First-principles data

evGW0@r2SCAN predicts that wurtzite InAs in P63mc (-1.6% uniaxial strain along [0001]) has a theoretical direct gap Eg,dir of 0.477 eV. Experimentally, InAs (wurtzite, P63mc) has a band gap of 0.48 eV (nanostructure, 10 K, polarized photocurrent spectroscopy).
DFT-r2SCAN predicts that SiSn in P6̄m2 has a softest optical mode frequency at q = 0 (negative if unstable) of 50.83 cm-1, an average lattice thermal conductivity at room temperature of 59.62 W/m-K, a phonon thermal conductivity perpendicular to the c-axis at room temperature of 64.73 W/m-K, a c-axis component of the lattice thermal conductivity tensor at room temperature of 49.40 W/m-K and a κl,avg (300 K, no isotope scattering) of 69.89 W/m-K.
DFT-HSE06 gives Al₂BiLaO₆ in Imm2 (-3% uniaxial strain along [100]) (remark: without LO-TO splitting) an ω_max(Γ) of 791 cm-1.
DFT-r2SCAN predicts that Ge₄MgO₉ in C2 (remark: without LO-TO splitting) has an ω_max(Γ) of 913 cm-1.
DFT-r2SCAN predicts that AlNaSe₂ in I4̄2d has a lattice parameter a of 6.598 Å, a length of lattice vector c of 9.617 Å, a volumetric mass density of 3.298 g/cm³, an average nearest-neighbor distance of 2.517 Å and an avg. distance from Al to its 4 NNs of 2.390 Å.
DFT (LDA) predicts that AlGe₂In₃S₂ in C2 (remark: doubtful: it includes the strain energy of another functional's geometry) has an E_f of -0.31 eV atom⁻¹.
WC gives Cu3Ga2 in C2/m a density of states N(E) averaged over approximately EF ± 0.2 eV of 0.266 states/eV per atom.
DFT-PBEsol predicts that Ag₃CaMg₂ in P4/mmm has a density of states N(E) averaged over approximately EF ± 0.2 eV of 0.388 states/eV per atom.